Computed values

## Si7C5Ge2 in R3m, rhombohedral
r2SCAN results
density of states N(E) averaged over approximately E_F ± 0.4 eV: 0.171 states/eV per atom

## Fe4CoPd3B4 in Amm2, orthorhombic
PBEsol+DMFT results
largest persistent d-electron local moment in the paramagnet: 2.154 Bohr magnetons
maximum instantaneous local moment of a d shell: 2.542 Bohr magnetons

## Ba2PtNiO6 in Fm-3m, cubic
r2SCAN results
density of states N(E) averaged over approximately E_F ± 0.2 eV: 0.432 states/eV per atom
spin polarization near E_F: -99.03 %
shear modulus (VRH average): 67.99 GPa
aggregate Young's modulus Y (VRH): 175.8 GPa
C11: 207.0 GPa
C12: 108.2 GPa

## rock-salt cadmium oxide, (001) plane strained biaxially by +2%
HSE06 results
volume per atom: 13.3 Å3/atom
experiment: unstrained CdO (Fm-3m): volume = 12.95 Å³/atom (diffraction)

## MnIr2Al in P4/mmm
HSE06 results
density of states N(E) averaged over approximately E_F ± 0.2 eV: 0.418 states/eV per atom
spin polarization near E_F: 59.06 %
highest spin moment of any atom: 4.090 Bohr magnetons

## NaScAg2Cl6 in R3, rhombohedral
PBEsol results
enthalpy of formation: -1.42 eV/atom

## Y6GeTe3Se2 in C2/m, monoclinic
r2SCAN results
compression modulus: 69 GPa

## SnGa4Te7 in Pc, monoclinic
r2SCAN results
remark: doubtful
effective mass of electrons: 0.33 m_0